Simulation summary

* cubic zinc indium selenide in Fd3̄m, cubic: DFT (r2SCAN) calculated band-gap energy 0.75 eV [lab value: ZnIn2Se4 (I-4): band gap 1.82 eV]
* Y4PbSb3 in I4/mmm: r2SCAN+rVV10 calculated band-gap energy 0.00 eV
* orthorhombic cesium zinc tin sulfide (Cs₂ZnSnS₄) in Fddd, orthorhombic: hybrid DFT (HSE06) calculated band-gap energy 3.61 eV
* trigonal Ag1 Ga1 O5 Sc1 Y1 in P31m, trigonal: an optimally tuned hybrid with spin-orbit coupling calculated band-gap energy 4.36 eV